Within DD-PBE0, tungsten at the gallium position in beta-GaSe (space group P6₃/mmc, #194) (sublattice concentration 1/16) (remark: doubtful) is found to have a theoretical widest gap near the Fermi level of 0.234 eV, a theoretical gap between filled and empty levels of 0.000 eV, a net spin moment of the cell of 0.500 μB and a largest spin moment on one atom of 0.375 μB. As measured, undoped GaSe (P63/mmc) has a band gap of 2.0 eV.